DFT results

BLYP run on Na2Te (Fm-3m) finished: heat of formation = -1.08 eV/atom; vs measured: formation enthalpy -1.21 eV/atom (298 K)
vdW-DF3-opt2 run on beta-FeSi2 finished: calculated band-gap energy = 0.68 eV; vs measured: band gap 0.88 eV (thermal gap extrapolated to 0 K, intrinsic resistivity)
LAK run on C15 ZrCr2 (Fd-3m) finished: bulk modulus K = 82 GPa; vs measured: bulk modulus 162 GPa (C15)
vdW-DF2 run on HoN (Fm-3m) finished: average volume per atom = 15.3 Å^3/atom; vs measured: volume 14.47 Å³/atom (diffraction)